Calculated properties

r²SCAN run on ilmenite-type ZnTiO3 (space group #148), (10-17) surface finished: surface energy = 0.84 J/m2
r²SCAN run on Zr3TiO8 (space group #1) finished: magnetic moment = 0.00 μB/atom
r2SCAN+U run on Pb2CuGaO4 (space group #14) finished: calculated least direct gap = 1.27 eV
HSE06+D3 run on GeS2 (space group #14) finished: volume = 23.2 Å³/atom [measured: GeS2 (I-42d): volume 22.88 Å³/atom (diffraction)]